ordered PbS0.5Se0.5 (Amm2) / rev-vdW-DF2 (remark: without LO-TO splitting) / highest optical phonon frequency at Γ 204 cm-1
Hf4NbN5 (I4/mmm) / PET-MAD-S 1.6 (machine-learned potential) / formation energy per atom -1.8 eV per atom
ordered InP0.5As0.5 (P-4m2), -1% biaxial strain in the (001) plane / DFT-LDA / out-of-plane strain normal to (001) 1.119 %
CdS (P6_3mc) / HSE06@PBE / computed direct gap E_g,dir 1.918 eV; vs observed: CdS (sphalerite, F-43m): band gap 2.42 eV (298 K)
Sr3HfTi2O9 (P4/mmm), -0.5% biaxial strain in the (100) plane / r2SCAN meta-GGA (remark: doubtful) / directionally averaged hole effective mass (harmonic mean) 1.256 mₑ
Bi5SbSeTe8, 2D slab, -1% biaxial strain in its plane / revPBE+D3(BJ) / directionally averaged hole effective mass (harmonic mean) 0.663 mₑ
Rh3Te8 (R-3) / PW91 / DOS near E_F (about ±0.4 eV) 0.333 states/eV per atom
ZnTi2P2Cl2 (Cm) / r2SCAN meta-GGA (remark: doubtful: it includes the strain energy of another functional's geometry) / formation energy per atom -1.0 eV per atom
ThRu2 (Fd-3m), -1% biaxial strain in the (001) plane / r2SCAN meta-GGA / crystal density 12.97 g/cm³ / mean nearest-neighbour (NN) spacing 2.829 Å / minimum first-shell distance around Th 3.142 Å / largest Th–ligand distance in the first coordination shell 3.306 Å / out-of-plane strain normal to (001) 1.964 %
cubic SrZrO3 (Pm-3m) / HSE06 hybrid DFT / computed E_g 4.9 eV
ordered In0.75Ga0.25P0.25As0.75 (Pmm2), +1.5% uniaxial strain along [100], other dimensions held / LAK / strain energy E_s 1.979 meV atom⁻¹ / σ (uniaxial, tension positive) 1.631 GPa
stannite Cu2HgGeS4 (I-42m), -2% biaxial strain in the (001) plane / SevenNet-0 (machine-learned potential) / average volume per atom 20 Å³/atom; vs observed: unstrained Cu2HgGeS4 (I-42m): volume 19.84 Å³/atom (diffraction)
In3P2As (P3m1) / WC / computed E_g 0.2 eV
fcc Fe (Fm-3m) / MACE-MPA-0 (machine-learned potential) (remark: not the ground state) / bulk modulus B_0 63 GPa; vs observed: bulk modulus 127 GPa (fcc, zero-pressure term of linear pressure fit, synchrotron X-ray diffraction)
Te (Pm-3m) / r2SCAN meta-GGA / lattice parameter a 3.187 Å / crystal density 6.548 g/cm³ / mean nearest-neighbour (NN) spacing 3.187 Å / minimum first-shell distance around Te 3.187 Å / largest Te–ligand distance in the first coordination shell 3.187 Å; vs observed: Te (rhombic): density 6.24 g/cm³ (293 K)
alpha-CoSO4 / HSE06 hybrid DFT / maximum atom-resolved spin moment 2.623 Bohr magnetons; vs observed: ordered moment 3.3 μB (CrVO4 type, for Co)
ZrMoN2 (C2/m) / PET-MAD-S 1.6 (machine-learned potential) / average volume per atom 11 Å³/atom
ordered SrHf0.5Ti0.5O3 (P4/mmm) / r2SCAN meta-GGA / average volume per atom 13 Å³/atom
ordered Hf0.5Zr0.5O2 (Pc), -0.5% biaxial strain in the (001) plane / rVV10 / computed E_g 3.9 eV
zinc blende CdSe (F-43m) / GGA-PBEsol / bulk modulus B_0 53 GPa; vs observed: CdSe (wurtzite, P63mc): bulk modulus 53 GPa
RuCo3 (P-6m2) / GGA-PBE / net magnetic moment μ 1.1 μ_B/atom
ordered CrCl1.5I1.5 (Amm2) / rev-vdW-DF2 / directionally averaged hole effective mass (harmonic mean) 2.129 mₑ / maximum atom-resolved spin moment 2.922 Bohr magnetons
TiNbO4 (I-4m2), +1.6% uniaxial strain along [110] / r2SCAN meta-GGA / lattice parameter a 3.919 Å / c-axis length 9.712 Å / crystal density 4.560 g/cm³ / mean nearest-neighbour (NN) spacing 2.002 Å / minimum first-shell distance around Ti 2.005 Å / largest Ti–ligand distance in the first coordination shell 2.027 Å
Cs2CuCl4 (I4/mmm) / GGA-PBEsol / computed E_g 0.0 eV